Simulation summary

* tellurium dioxide, (001) surface slab, around 9 Å in thickness: HSE06@PBE computed energy gap 3.7 eV
* HfZrN in Pmn21, (100) surface, 6.6 Å film: r2SCAN+SOC computed energy gap 0.0 eV
* AlYScN3 in #156: LDA computed energy gap 0.2 eV
* vacancy-ordered double perovskite rubidium hexachlorostannate: HSEsol computed energy gap 3.7 eV; vs experimental value: optical gap 4.42 eV (powder, diffuse reflectance)
* Zn2Cd2S3Te in #156, (11-20) surface plane, 4.0 Å thick film: r2SCAN computed energy gap 3.1 eV
* nantokite (cuprous chloride), (110) surface plane, 9.4 Å thick film: LDA computed energy gap 1.1 eV; vs experimental value: bulk CuCl (F-43m): band gap 3.4 eV (0 K)
* C in Fd-3m, (111) surface, 14.4 Å film, hydrogen-capped: PBE0@PBE computed energy gap 3.9 eV; vs experimental value: C (diamond, Fd-3m): band gap 5.45 eV (undoped)
* Al5Nb in #182: r2SCAN computed energy gap 0.0 eV
* monoclinic gallium(II) telluride in #12, 2D sheet, 1L: PBE0@PBE computed energy gap 2.7 eV; vs experimental value: GaTe (C2/m): band gap 1.67 eV (nanostructure, 4 layers, room-temperature photoluminescence peak)
* copper germanium selenide in #9: PW91 computed energy gap 0.0 eV; vs experimental value: band gap 0.81 eV (300 K, optical absorption edge)
* Al2Ga2P3As in #8, (010) surface plane, 3.9 Å thick film: HSE06@PBE computed energy gap 2.8 eV
* potassium triselenide in #36, (110) surface plane, 17.9 Å thick film: PBE computed energy gap 0.9 eV